DFT results

[PET-MAD-S 1.6 (machine-learned potential)] rhodium germanide (RhGe) in Pnma, orthorhombic: mean atomic volume = 15.3 Å³ per atom [measured: volume = 15.01 Å³/atom (diffraction)]
[PBEsol] Co4Si3Ge in Im-3m, cubic: mean atomic volume = 10.8 Å³ per atom
[MACE-MPA-0+D3(BJ) (machine-learned potential)] BiSbO4 in Cmmm: mean atomic volume = 14.5 Å³ per atom [measured: BiSbO4 (C2/c): volume = 12.86 Å³/atom (293 K, diffraction)]
[PET-OMat-S (machine-learned potential)] C54-titanium disilicide: mean atomic volume = 14.1 Å³ per atom [measured: volume = 14.14 Å³/atom (diffraction)]
[PET-OMat-S (machine-learned potential)] InGaN2 in Pmn21, orthorhombic: mean atomic volume = 13.8 Å³ per atom
[PBEsol] D022 TiAl3 in I4/mmm: mean atomic volume = 15.6 Å³ per atom
[SevenNet-0 (machine-learned potential)] Si5C in I-4m2: mean atomic volume = 16.1 Å³ per atom
[PET-OMat-S (machine-learned potential)] TiCo6Si5Ge in P-6m2, hexagonal: mean atomic volume = 11.9 Å³ per atom
[PBEsol] Ga5NP3As in Imm2, orthorhombic: mean atomic volume = 18.5 Å³ per atom
[r2SCAN+D3(BJ)] In4Se3S in Cm, monoclinic: mean atomic volume = 28.8 Å³ per atom
[r2SCAN] wurtzite cadmium telluride: mean atomic volume = 35.3 Å³ per atom [measured: CdTe (F-43m): volume = 34.01 Å³/atom (diffraction)]
[PBEsol] spinel zinc gallate: mean atomic volume = 10.4 Å³ per atom
[r2SCAN+rVV10] ilmenite-type LiNbO3 in R-3: mean atomic volume = 11.0 Å³ per atom [measured: volume = 11.26 Å³/atom (diffraction)]
[PET-OMAD-S (machine-learned potential)] Bi2SbAs in Pm, monoclinic: mean atomic volume = 30.1 Å³ per atom
[SevenNet-0 (machine-learned potential)] Hf2ZrCN2 in I4mm, tetragonal: mean atomic volume = 12.2 Å³ per atom
[PET-MAD-S 1.6+D3(BJ) (machine-learned potential)] Cd2ZnTe3 in I-4m2, tetragonal: mean atomic volume = 32.2 Å³ per atom